| compound | space group | system | method | remark | bulk modulus [GPa] | measured |
|---|---|---|---|---|---|---|
| TiNiAl | P63/mmc | - | PET-OMat-S (machine-learned potential) | - | 132 | - |
| BaCaCu4O6 | P21/m | using the CaPbCu4O6 cell parameters | SevenNet-l3i5 (machine-learned potential) | - | 57 | - |
| Sr2MgBr6 | C2/m | - | rev-vdW-DF2 | - | 25 | - |
| Pd2AgS4 | P2/m | - | MACE-MPA-0 (machine-learned potential) | - | 71 | - |
| CoNiMn2 | P-6m2 | - | DFT-PBEsol | - | 292 | - |
| Cs2TlAlCl6 | Fm-3m | - | hybrid DFT (HSE06) | - | 20 | - |
| hexagonal C40 TiSi2 | - | - | DFT (r2SCAN) | - | 151 | TiSi2 (Fddd): bulk modulus = 148.9 GPa (single crystal, Hill average of Nakamura's measured elastic constants) |
| SrBa2PbTe4 | P2/m | - | DFT-PBEsol | - | 36 | - |
| LaInTeSe | R3m | - | SevenNet-0 (machine-learned potential) | - | 28 | - |
| Ag2Sn | Cmcm | using the Ag2Al cell parameters | PET-OMAD-S (machine-learned potential) | - | 207 | - |
| V3In | Cmcm | - | DFT-PBEsol | - | 145 | - |
| NaSc2NbO6 | R3 | - | MACE-MPA-0 (machine-learned potential) | - | 115 | - |
| Sc3IrRhGa | I4/mmm | - | PET-MAD-S 1.6 (machine-learned potential) | - | 118 | - |
| CuTi2Sb3 | P-4m2 | - | PET-OMAD-S (machine-learned potential) | - | 99 | - |
| TiIr5 | F-43m | using the TiCo5 cell parameters | DFT-PBEsol | - | 997 | - |
| In4GaPSb4 | Imm2 | - | SevenNet-0 (machine-learned potential) | - | 39 | - |
| MnCo2Pd8 | C2/m | - | MACE-MPA-0 (machine-learned potential) | - | 158 | - |
| rhombohedral LaAlO3 | - | - | MACE-MPA-0+D3(BJ) (machine-learned potential) | doubtful: the cell is unstable against strain in DFT | 195 | bulk modulus = 190 GPa |
| TaCo | P4/mmm | - | DFT (r2SCAN) | - | 240 | - |
| Cs2Rb2Mg4Sb3As | I4mm | using the Cs2K2Mg4Sb3As cell parameters | DFT-PBEsol | - | 23 | - |
| Hf2TaNbCr8 | P-4m2 | - | MACE-MPA-0 (machine-learned potential) | - | 203 | - |
| KInSe2 | R-3m | - | DFT-PBEsol | - | 40 | - |
| Ti2Se | P63/mmc | on the lattice of Hf2Se | DFT (r2SCAN) | - | 51 | - |
| CuAg4Zn4 | I4/mmm | - | DFT-PBEsol | - | 118 | - |
| LaNiNb2O7Br | P4/mmm | - | PET-OMat-S (machine-learned potential) | - | 137 | - |
| TaPt6Sn | P4/mmm | - | DFT-PBEsol | - | 246 | - |
| TiVGe2Si2 | F222 | - | PET-OMat-S (machine-learned potential) | - | 140 | - |
| Ca2LuWO6 | C2/m | - | PET-OMAD-S (machine-learned potential) | - | 142 | - |
| Mo4AgGeC2 | P-6m2 | - | hybrid DFT (HSE06) | - | 207 | - |
| Ru3Ni | Imm2 | - | SevenNet-0 (machine-learned potential) | - | 266 | - |
| CaGeTe2 | P4/mmm | - | PET-OMAD-S (machine-learned potential) | - | 40 | - |
| Au2Pb5 | R-3m | - | DFT-PBEsol | - | 57 | - |